Ga₂Zr [P6/mmm] / CHGNet 0.3.0 (machine-learned potential) (remark: doubtful: it relaxed to a cell whose proportions differ from the given one's by over 8%; without LO-TO splitting) / highest zone-center phonon frequency 171 cm⁻¹
MgWSe4 [C2/c] / r2SCAN+rVV10 (remark: without LO-TO splitting) / highest zone-center phonon frequency 304 cm⁻¹
NiSi (nickel monosilicide) [P4/nmm], at the lattice parameters of PdSi / PET-OMat-S (machine-learned potential) (remark: without LO-TO splitting) / highest zone-center phonon frequency 270 cm⁻¹ [lab value: NiSi (Pnma): highest zone-centre phonon 398 cm⁻¹ (film, Raman scattering at room temperature)]
AlMn₄C [I422] / HSE06 (remark: without LO-TO splitting) / highest zone-center phonon frequency 667 cm⁻¹
PdSr₂ [Fm-3m] / N12 (remark: without LO-TO splitting) / highest zone-center phonon frequency 131 cm⁻¹
Ga₂MgSe₂Te₂ [C2], biaxially strained by +2% in the (100) plane / PBEsol (remark: without LO-TO splitting) / highest zone-center phonon frequency 259 cm⁻¹
RhLiRb₂F₆ [Fm-3m] / optB88-vdW (remark: without LO-TO splitting) / highest zone-center phonon frequency 515 cm⁻¹
RhNaF₆ [R-3], biaxially strained by -1.6% in the (0001) plane / PBEsol (remark: without LO-TO splitting) / highest zone-center phonon frequency 642 cm⁻¹
SrGa4O7 [C2/c], +0.8% uniaxial strain along [001] / PBEsol (remark: without LO-TO splitting) / highest zone-center phonon frequency 800 cm⁻¹
MoTi₃Si₂ [Fmm2], uniaxial [010] strain of +1% / r2SCAN (remark: without LO-TO splitting) / highest zone-center phonon frequency 461 cm⁻¹
MgRb₂GeTe₄ [I-42m], biaxially strained by +0.8% in the (100) plane / r2SCAN (remark: without LO-TO splitting) / highest zone-center phonon frequency 262 cm⁻¹
Pd (palladium) [R-3m] / PET-OMAD-S (machine-learned potential) (remark: without LO-TO splitting) / highest zone-center phonon frequency 197 cm⁻¹
GaZn₂Cu [P6₃/mmc] / PBEsol (remark: without LO-TO splitting) / highest zone-center phonon frequency 230 cm⁻¹
Ni4Zn3Al [I4/mmm], on the lattice of Pt4Zn3Al / r2SCAN (remark: without LO-TO splitting) / highest zone-center phonon frequency 236 cm⁻¹
Mn₂V [C2/m], at the lattice parameters of VMo₂ / PBEsol (remark: doubtful; without LO-TO splitting) / highest zone-center phonon frequency 227 cm⁻¹
β-elemental tin [I4₁/amd], uniaxially strained by +1.5% along [100], zero transverse strain / optB88-vdW (remark: without LO-TO splitting) / highest zone-center phonon frequency 99 cm⁻¹ [lab value: Sn (β-Sn, I41/amd): highest zone-centre phonon 126.6 cm⁻¹ (Γ5 mode, zero-pressure value of fit to pressure data, Raman spectroscopy)]
In₂AsN [P4/mmm] / AM05 (remark: without LO-TO splitting) / highest zone-center phonon frequency 254 cm⁻¹
RbPbI₃ (rubidium triiodoplumbate) [I4/mcm], at the lattice parameters of CsPbI₃ / LDA (remark: without LO-TO splitting) / highest zone-center phonon frequency 118 cm⁻¹
C₂H₆Zn [P2₁/c], under an applied pressure of 1 GPa / r2SCAN+D3(BJ) (remark: without LO-TO splitting) / highest zone-center phonon frequency 3123 cm⁻¹
CaSiF₆ (calcium fluosilicate) [R-3] / PBEsol (remark: without LO-TO splitting) / highest zone-center phonon frequency 695 cm⁻¹
AuAgPt₂ [P2/m] / PET-MAD-S 1.6 (machine-learned potential) (remark: without LO-TO splitting) / highest zone-center phonon frequency 199 cm⁻¹
NiAgScMg [F-43m] / PBEsol (remark: without LO-TO splitting) / highest zone-center phonon frequency 271 cm⁻¹
full-Heusler Co₂FeGe, uniaxial [110] strain of -1.2% / SevenNet-0 (machine-learned potential) (remark: without LO-TO splitting) / highest zone-center phonon frequency 229 cm⁻¹
cotunnite-type tin dichloride / rVV10 (remark: without LO-TO splitting) / highest zone-center phonon frequency 231 cm⁻¹
InPt₅ [P-62m], biaxially strained by +1.6% in the (0001) plane / HSE06 (remark: without LO-TO splitting) / highest zone-center phonon frequency 180 cm⁻¹
δ-gallium monoselenide [P6₃mc], uniaxial [11-20] strain of -2% / CHGNet 0.3.0+D3(BJ) (machine-learned potential) (remark: without LO-TO splitting) / highest zone-center phonon frequency 213 cm⁻¹ [lab value: unstrained GaSe (ε, P-6m2): highest zone-centre phonon 307.8 cm⁻¹ (298 K, A1' mode, Raman)]
Ag2ZnSiS4 [Pc], +3% biaxial strain in the (010) plane, other dimensions held / r2SCAN (remark: without LO-TO splitting) / highest zone-center phonon frequency 494 cm⁻¹
BiBa₂I [R-3m] / PBEsol (remark: without LO-TO splitting) / highest zone-center phonon frequency 102 cm⁻¹
ZnAgRhY [F-43m] / HSE06 (remark: without LO-TO splitting) / highest zone-center phonon frequency 181 cm⁻¹
NbTa₄VC₆ [P-3m1] / PBEsol (remark: without LO-TO splitting) / highest zone-center phonon frequency 691 cm⁻¹
Mg3ZnTe4 [P-43m] / PET-OMat-S+D3(BJ) (machine-learned potential) (remark: without LO-TO splitting) / highest zone-center phonon frequency 279 cm⁻¹
PbCs₂Cl₂At₂ [I4/mmm], uniaxially strained by +2% along [110], zero transverse strain / PBEsol (remark: without LO-TO splitting) / highest zone-center phonon frequency 116 cm⁻¹